Compound  Space group  System  lab value  Method  Remark  Result
scheelite-type KTcO4  I41/a  -1.6% biaxial strain in the (001) plane  -  PET-OMat-S (machine-learned potential)  -  total energy per atom referenced to zero strain 0.955 meV per atom; avg. in-plane stress (+ = tension) -0.559 GPa
CS14  R-3m, No. 166  at a pressure of 2 GPa  CS14 (R-3m) at ambient pressure: volume = 25.30 Å³/atom (diffraction)  optB88-vdW  -  volume 22.8 Å^3/atom
CO2  Pbcn  -  -  HSE06+D3  -  calculated band gap 8.35 eV
cubic Ba2BiO6Ta  -  -  -  MACE-MPA-0 (machine-learned potential)  -  ΔH_f -2.68 eV per atom
Pd2Ni3In2  C2/m  +4.5% shear strain between [100] and [010]  -  HSE06  -  density of states N(E) averaged over approximately E_F ± 0.2 eV 0.391 states/eV per atom; total energy per atom referenced to zero strain 5.383 meV per atom; shear stress component 2.712 GPa
Cs4MgCdSn2  Cm  -  -  r2SCAN  -  ΔH_f -0.28 eV per atom
Pb3ZrTiRuO9  Amm2  +2.4% biaxial strain in the (100) plane, other dimensions held  -  r2SCAN+rVV10  -  density of states N(E) averaged over approximately E_F ± 0.4 eV 0.120 states/eV per atom; spin polarization near the Fermi level -91.13 %; maximum local spin moment 1.217 Bohr magnetons; total energy per atom referenced to zero strain 13.96 meV per atom; avg. in-plane stress (+ = tension) 6.524 GPa
copper indium telluride (CuInTe2)  Pmn21, No. 31  -  CuInTe2 (I-42d): band gap = 0.95 eV  HSE06  -  calculated lowest direct bandgap 0.337 eV
As3Ba  P21/c, No. 14  cell parameters taken from BaP3  -  r2SCAN  -  strong-absorption edge at α = 10 × 10⁴ cm⁻¹ 1.586 eV; spectral reflectance at 589 nm 41.94 %; optical constant n at 589 nm 4.179; absorption index k at 589 nm 1.402; optical constant n at 193 nm 1.687; absorption index k at 193 nm 2.495
C7H7Cl2CuN7  P-1, No. 2  at a pressure of 3 GPa  -  CHGNet 0.3.0+D3(BJ) (machine-learned potential)  -  lowest Γ-point phonon frequency excluding acoustic modes (imaginary reported as negative) 32.34 cm⁻¹
ZrMnGe  I4/mmm  -  -  r2SCAN  -  volume 17.6 Å^3/atom
Ir8Re  I4/mmm, No. 139  -  -  PBEsol  -  bulk elastic modulus 388 GPa
AlNbRh4  F-43m, No. 216  -  -  LDA  -  volume 14.7 Å^3/atom
PtS4Ta  P2/m, No. 10  -  -  rVV10  -  density of states N(E) averaged over approximately E_F ± 0.2 eV 0.574 states/eV per atom; Voigt–Reuss–Hill shear modulus 18.01 GPa; Young's modulus (Voigt–Reuss–Hill average) 47.33 GPa; Hill-averaged Poisson ratio 0.314
zinc metasilicate (ZnSiO3)  Pmma, No. 51  -  ZnSiO3 (phase not stated): formation enthalpy = -1260 kJ/mol (298 K)  rev-vdW-DF2  -  ΔH_f -2.30 eV per atom
CdNi3O4  Pm-3n  -  -  CHGNet 0.3.0 (machine-learned potential)  without LO-TO splitting  ω_max(Γ) 474 cm⁻¹
BaO6RuSb2Sr2  P3m1, No. 156  ε_biax = +3% in the (0001) plane  -  LDA  -  density of states N(E) averaged over approximately E_F ± 0.4 eV 0.395 states/eV per atom
Al2Ga2NP3  P3m1, No. 156  -  -  WC  -  volume 18.0 Å^3/atom
PdSeBr  C2/m  -  -  GW (G₀W₀@HSE06)  -  calculated lowest direct bandgap 2.574 eV
C4Cr2MoTa  Pmm2, No. 25  [010] axis strained uniaxially by +1.5%  -  MS2  -  density of states N(E) averaged over approximately E_F ± 0.2 eV 0.479 states/eV per atom
Ag2CuIn  P3m1, No. 156  at a pressure of 12 GPa  -  WC  -  volume 15.7 Å^3/atom
fcc cobalt  -  -  volume = 11.17 Å³/atom (diffraction)  LDA  -  volume 10.1 Å^3/atom
thortveitite (Sc2Si2O7)  C2/m  at 5 GPa  Sc2Si2O7 (C2/m) at ambient pressure: volume = 11.47 Å³/atom (diffraction)  PET-MAD-S 1.6 (machine-learned potential)  -  volume 11.2 Å^3/atom
europium hydride chloride (EuHCl)  P4/nmm, No. 129  [110] axis strained uniaxially by +0.5%  unstrained EuHCl (P4/nmm): a = 4.07 Å (powder, Guinier X-ray diffraction)  PBEsol  -  lattice parameter along the a axis 3.922 Å; c 6.775 Å; density ρ 6.003 g/cm^3; average nearest-neighbor distance ⟨d_NN⟩ 2.575 Å; minimum first-shell distance around Eu 2.391 Å; maximum first-shell bond length around europium 2.391 Å
C6H16O4P2  P-1  at 4 GPa  -  r2SCAN+D3(BJ)  doubtful  harmonic mean of the directional hole effective masses 1.387 mₑ
C4H4N2O3  P-1, No. 2  at a pressure of 6 GPa  -  rVV10  -  harmonic mean of the directional hole effective masses 2.301 mₑ
Co4Cu3Fe  Pmmm, No. 47  (100) in-plane biaxial strain of +3%, no out-of-plane cell relaxation  -  PBEsol  -  average nearest-neighbor distance ⟨d_NN⟩ 2.496 Å; minimum first-shell distance around Fe 2.506 Å; maximum first-shell bond length around iron 2.556 Å
Hg2Be3Se3Te2  Cm  -  -  PBEsol  -  electron band mass 0.11 mₑ
Ga3Ir7  C2/m, No. 12  -  -  PBEsol  -  density ρ 18.19 g/cm^3; average nearest-neighbor distance ⟨d_NN⟩ 2.545 Å; lattice parameter along the a axis 12.08 Å; length of lattice vector b 4.490 Å; c 5.330 Å; β angle of the conventional unit cell 100.9 degrees
Yb2Eu2Bi2O  I4/mmm  +4.5% biaxial strain in the (001) plane, other dimensions held  -  r2SCAN  4f moments left out  magnetic moment 2.00 μB/atom
CaCu4MgSb4Sr2  C2/m, No. 12  ε_biax = -1% in the (001) plane  -  HSE06  -  density of states N(E) averaged over approximately E_F ± 0.4 eV 0.054 states/eV per atom
Ca4O10Zr3  I4/mmm, No. 139  at a pressure of 6 GPa  -  HSE06  -  calculated band gap 4.77 eV